We ran EAM (force field) on Ag$_3$Al [Pmmn] and found that its atomic volume is 17.1 Å³/atom.
We ran PBEsol on indium mononitride (InN) and found that its atomic volume is 15.5 Å³/atom. Experiment gives it a volume of 15.39 Å³/atom (diffraction).
When Pb$_6$S$_5$Se [C2/m] is calculated with PBE, the atomic volume is 27.5 Å³/atom.
We ran PET-OMat-S (machine-learned potential) on TlGaSeTe [P4/mbm] and found that its atomic volume is 30.2 Å³/atom.
When zirconium(IV) selenide (ZrSe$_2$) [P$\bar{3}$m1] is calculated with LDA, the atomic volume is 23.4 Å³/atom.
When InAlAsSb [Pm] is calculated with revPBE+D3(BJ), the atomic volume is 28.6 Å³/atom.
When Sr$_2$HfZrO$_6$ [I4/m] is calculated with PBEsol, the atomic volume is 13.6 Å³/atom.
We ran PET-MAD-S 1.6 (machine-learned potential) on Zn$_2$SnGeN$_4$ [Pc] and found that its atomic volume is 12.4 Å³/atom.
We ran PBEsol on MgSn$_3$O$_4$ [P2$_1$/m] and found that its atomic volume is 15.3 Å³/atom.
When t-zirconium(IV) oxide is calculated with PET-MAD-S 1.6 (machine-learned potential), the atomic volume is 11.3 Å³/atom. Experiment gives it a volume of 11.13 Å³/atom (diffraction).
We ran PBEsol on α-elemental magnesium and found that its atomic volume is 22.5 Å³/atom. Experimentally, it has a volume of 23.79 Å³/atom (diffraction).
When LaNi$_2$Si [R$\bar{3}$m] is calculated with MACE-MPA-0 (machine-learned potential), the atomic volume is 17.6 Å³/atom. Experiment gives it a volume of 17.63 Å³/atom (293 K, diffraction).
When HfTiO4 [C2/m] is calculated with RPBE, the atomic volume is 13.2 Å³/atom.
When ordered Mg$_{0.75}$Zn$_{0.25}$O [Pm$\bar{3}$m] is calculated with vdW-DF-cx, the atomic volume is 9.7 Å³/atom.
We ran rev-vdW-DF2 on 1T-FeCl2 [P-3m1] and found that its atomic volume is 20.3 Å³/atom. When FeCl2 (R-3m) is measured, the volume is 21.91 Å³/atom (diffraction).
We ran vdW-DF-cx on TiIrO$_4$ [Cmmm] and found that its atomic volume is 10.6 Å³/atom.